Calculated properties

- AlCo8NbTi2 (Fmmm), -1% (001) biaxial strain: DFT (r2SCAN) a-axis length 6.832 angstrom, unit-cell edge length b 7.243 angstrom, c-axis lattice parameter 22.41 angstrom, calculated density 8.231 g cm⁻³, nearest-neighbor distance averaged over all atoms 2.466 angstrom, smallest first-neighbour distance of niobium 2.449 angstrom
- Co8RhPt (P4/m): DFT (r2SCAN) a-axis length 5.736 angstrom, c-axis lattice parameter 3.579 angstrom, calculated density 10.85 g cm⁻³, nearest-neighbor distance averaged over all atoms 2.497 angstrom, smallest first-neighbour distance of rhodium 2.549 angstrom, distance from Rh to its farthest first-shell neighbor 2.558 angstrom
- ζ-Fe2N-type CV2, at a pressure of 5 GPa: DFT (r2SCAN) a-axis length 4.484 angstrom, unit-cell edge length b 5.713 angstrom, c-axis lattice parameter 4.977 angstrom, calculated density 5.934 g cm⁻³, nearest-neighbor distance averaged over all atoms 1.993 angstrom, smallest first-neighbour distance of vanadium 1.993 angstrom; vs observed: CV2 (Pbcn): a = 4.567, b = 5.744, c = 5.026 Å (diffraction, on the paper's own axes); CV2 (hexagonal close-packed, P63/mmc) at ambient pressure: density = 5.665 g/cm³
- Sn4Cu3Au (C2/m), -1.6% (100) biaxial strain: DFT (r2SCAN) a-axis length 12.61 angstrom, unit-cell edge length b 4.153 angstrom, c-axis lattice parameter 7.139 angstrom, calculated density 9.269 g cm⁻³, nearest-neighbor distance averaged over all atoms 2.609 angstrom, smallest first-neighbour distance of tin 2.640 angstrom
- Ag2GeSTe2 (Cmc21), [100] axis strained uniaxially by +1.6%: DFT (r2SCAN) a-axis length 13.40 angstrom, unit-cell edge length b 7.342 angstrom, c-axis lattice parameter 6.830 angstrom, calculated density 5.688 g cm⁻³, nearest-neighbor distance averaged over all atoms 2.473 angstrom, smallest first-neighbour distance of silver 2.548 angstrom
- ordered PbSe0.8Te0.2 (Immm): DFT (r2SCAN) a-axis length 4.415 angstrom, unit-cell edge length b 6.266 angstrom, c-axis lattice parameter 22.09 angstrom, calculated density 8.040 g cm⁻³, nearest-neighbor distance averaged over all atoms 3.090 angstrom
- Ba2HfZrF12 (C222), +0.5% biaxial strain in the (100) plane: hybrid DFT (HSE06) a-axis length 7.611 angstrom, unit-cell edge length b 11.43 angstrom, c-axis lattice parameter 5.564 angstrom, calculated density 5.302 g cm⁻³, nearest-neighbor distance averaged over all atoms 2.149 angstrom, smallest first-neighbour distance of zirconium 2.036 angstrom
- Hf5TiRh4 (P4/mmm): DFT (r2SCAN) a-axis length 3.282 angstrom, c-axis lattice parameter 16.27 angstrom, calculated density 12.81 g cm⁻³, nearest-neighbor distance averaged over all atoms 2.811 angstrom